Calculations on HfTiMo2S8 [C2/m] with PET-MAD-S 1.6 (machine-learned potential) yield a bulk modulus B of 52 GPa.
Experiment gives Ti (phase not stated) a bulk modulus of 109.4 GPa (100 K, isothermal). With SCAN, we obtain for fcc titanium a bulk modulus B of 114 GPa.
Experiment gives Ni (Fm-3m) a bulk modulus of 186 GPa. Calculations on Ni (nickel) with WC yield a bulk modulus B of 207 GPa.
With SevenNet-l3i5 (machine-learned potential), we obtain for HfTiNiSi2 (hafnium titanium nickel silicide) [I-4m2] a bulk modulus B of 138 GPa.